Calculated properties

compound & symmetry & case & method & result & observed \\
\hline
wurtzite AlSb & - & - & rSCAN & volume 29.4 Å³ per atom & AlSb (F-43m): volume 28.86 Å³/atom (diffraction) \\
GaAlN2 & P3m1 & -2.4% biaxial strain in the (0001) plane & HSE06@PBE & calculated band gap 3.94 eV & - \\